| compound | space group | system | method | remark | calculated VBM–CBM gap [eV] | experiment |
|---|---|---|---|---|---|---|
| MgPt2Al | P4/mmm | (110) surface, 4.1 Å film | HSE12s+SOC | - | 0.00 | - |
| ZnPbF₆ | R-3 | - | HISS+SOC | - | 4.99 | - |
| V₅Ir₄Pt | P4/mmm | - | DFT-PBEsol | - | 0.00 | - |
| Ca₄La | R-3m | - | DFT-PBEsol | - | 0.00 | - |
| Ta₃AgAu | I4mm | - | DFT-HSE06 | - | 0.00 | - |
| SnZnHg₂S₄ | P-42m | - | HISS+SOC | - | 0.97 | - |
| CdZn3O4 | I-42m | - | DFT-HSE06 | - | 1.88 | CdZn3O4 (alloy, P63mc): band gap = 2.46 eV (film, near-band-edge luminescence) |
| GdMn₂Si₂ | I4/mmm | (100) face, 3.9 Å film | PBEsol+DMFT | 4f levels left out | 0.00 | - |
| NaAg₂AsO₄ | I-42m | - | r2SCAN+D3(BJ)-ATM | - | 1.00 | - |
| InAl₅As₆ | C2 | (100) face, 12.2 Å film | r2SCAN+D4 | - | 1.39 | - |
| TiAg₅ | P4/mmm | - | DFT-HSE06 | - | 0.00 | - |
| Ni₂Nb₄S₈Te₃Se | P1 | - | rVV10 | - | 0.00 | - |
| Cs2NbCl4I2 | I4/mmm | (100) surface, 7.7 Å film | DFT-r2SCAN | - | 0.00 | - |
| Zr₄CoAg | P4/mcc | (101) face, 6.2 Å film | HISS | - | 0.00 | - |
| HfVTa₂Ge₂ | I4mm | - | DFT-r2SCAN | - | 0.00 | - |
| Zn₃SeTe₂ | P6₃mc | - | HSE12 | - | 1.82 | - |